formula & space group & method & result & measured \\
\hline
monoclinic cadmium diphosphide & P21/c, #14 & r²SCAN shifted to the HSE06 gap & refractive index extrapolated to infinite wavelength 2.93; optical permittivity ε_opt 8.61; refractive index at 589 nm 3.19; birefringence in the long-wavelength limit 0.205; Δn at 589 nm 0.105; photon energy hν at the 1 per micron onset of direct absorption 1.26 eV & CdP2 (P43212): refractive index 3.281 (single crystal, at 632.8 nm, along c, 293 K); CdP2 (tetragonal): electronic permittivity 8.1 (single crystal, in the basal plane, 300 K, infrared reflectivity oscillator fit) \\
orthorhombic Ni4GeSi & Pnma, #62 & r2SCAN & number of 3p electrons per silicon atom in filled states 3.1; EF-referenced center of mass of the occupied Si 3p partial DOS -4.83 eV & - \\
trigonal MoWSe3S & P3m1, #156 & r²SCAN+rVV10 shifted to the HSE06 gap & real part of the refractive index at 589 nm with the electric field perpendicular to c 4.94; refractive index at 589 nm for light polarized along c 3.38 & - \\
orthorhombic NbSi & Cmcm, #63 & r2SCAN & formation enthalpy -0.6 eV/atom & - \\
orthorhombic Sc2YP3 & Immm, #71 & r2SCAN & formation enthalpy -1.7 eV/atom & - \\
tetragonal SnZn2CuSe4 & I-42m, #121 & r²SCAN+rVV10 & plasma frequency ωp 2.09 eV; root mean square (RMS) electron velocity on the Fermi surface 3.32 ×10⁵ m/s; product of resistivity and mean free path 38.9 ×10⁻¹⁶ Ω m²; lowest free-carrier plasma energy 1.08 eV; maximum plasma frequency 2.44 eV; ρ0λ along the best axis 28.8 ×10⁻¹⁶ Ω m² & - \\
monoclinic Na2CuCO7S & P21/m, #11 & r2SCAN & formation enthalpy -1.6 eV/atom & - \\
monoclinic guanine & P21/c, #14 & r²SCAN+rVV10 shifted to the HSE06 gap & index of refraction at 589 nm along a principal axis tilted 32° from a 1.85; refractive index along the b axis at 589 nm 1.86; 589 nm refractive index for polarization 12° off the c-axis 1.93 & - \\
Ca3Ga2 & Immm & r2SCAN & mean net atomic charge of Ca from Bader analysis 1.26 e; mean net atomic charge of Ga from Bader analysis -1.89 e & - \\
tetragonal ZnIr4La2Ge3 & P-4m2, #115 & r2SCAN & number of 5d electrons per lanthanum atom in filled states 2.1; EF-referenced center of mass of the occupied La 5d partial DOS -3.00 eV; number of 4f electrons per lanthanum atom in filled states 0.2; EF-referenced center of mass of the occupied La 4f partial DOS -2.07 eV; number of 5d electrons per iridium atom in filled states 8.1; EF-referenced center of mass of the occupied Ir 5d partial DOS -2.90 eV & - \\
rhombohedral Cs2CdSe2O6 & R-3m, #166 & r2SCAN & number of 2p electrons per oxygen atom in filled states 5.0; barycentre of the filled part of the O 2p band referenced to the valence band edge Ev -2.06 eV & - \\
orthorhombic Au2SrP4 & Fddd, #70 & r2SCAN & formation enthalpy -0.5 eV/atom & - \\
hexagonal PdSrSb & P-6m2, #187 & r²SCAN+rVV10 & Pd NQCC (absolute value) 134 MHz; highest zero-field quadrupole resonance frequency of the Pd nuclei 40.3 MHz; EFG Vzz (Sb) -4.28 ×10²¹ V/m²; EFG asymmetry parameter η at the Sb site 0.00; Sb NQCC (absolute value) 56.1 MHz; highest zero-field quadrupole resonance frequency of the Sb nuclei 16.8 MHz & - \\
monoclinic C6H4Br2 & P21/c, #14 & HSE06 & theoretical direct band gap 4.93 eV; theoretical electronic band gap Eg with SOC included 4.76 eV & - \\
tetragonal RhTaTi2 & P4/mmm, #123 & r2SCAN & ħω_p (intraband, unscreened) 4.69 eV; smallest principal Drude plasma energy ħω_p 2.94 eV; lowest volume plasmon energy Ep 13.77 eV; −ε1/ε2 at 633 nm 0.15; percentage of solar radiation absorbed by an opaque slab 38 %; visible transmittance T_vis at a film thickness of 10 nm 24 % & - \\
orthorhombic AgPt2Mg8 & Imm2, #44 & r2SCAN & wavelength of the reflectance dip 660 nm; reflectance at the dip minimum 71 % & - \\